Computed values

Calculations on Ba12Ho7AlO24 (No. 148) with hybrid DFT (HSE06) (remark: 4f levels left out) yield a theoretical band gap of 5.0 eV.

With DFT (r2SCAN), we obtain for Ti2Pb2C (P63/mmc) a net magnetic moment of 0.0 μB per atom.

Calculations on Ce2Rh3Ge5 (Ibam) with DFT (r2SCAN) (remark: the magnetic order is undecided) yield a largest atomic moment of 0.87 μB, a magnetisation of 0.02 T, a size of the spin polarisation at Fermi level of 9 % and a lead of parallel spins over the best other order of -4 meV per magnetic atom. Experimentally, it has an ordered moment of 0.31 μB (for Ce, at 1.6 K, by neutron diffraction, on a polycrystal).

With r2SCAN+rVV10, we obtain for PaO2Cl (No. 194) a theoretical band gap of 3.0 eV.

With DFT (r2SCAN), we obtain for MnFeGaGe2 (No. 156) a bulk modulus of 90 GPa.

With DFT (r2SCAN), we obtain for hafnium oxide phosphate (No. 12) a theoretical least direct gap of 5.65 eV.

With DFT (PBE), we obtain for Ta2AlB6 (No. 191) a density of 9.24 g/cm³, a cohesive energy of 6.80 eV/atom and a states at Fermi level of 0.27 per eV per atom.

With hybrid DFT (HSE06), we obtain for antimony(III) oxide (No. 40) a theoretical least direct gap of 4.28 eV and a theoretical band gap with spin-orbit coupling of 4.04 eV. Experiment gives Sb2O3 (orthorhombic, Pccn) an optical gap of 3.3 eV. Experiment gives Sb2O3 (senarmontite, Fd-3m) a band gap of 4.2 eV.